Calculated properties

When Li3As [Pm-3n] is calculated with PBEsol, the volume per atom is 14.4 Å^3/atom. Experimentally, Li3As (P63/mmc) has a volume of 16.27 Å³/atom (diffraction).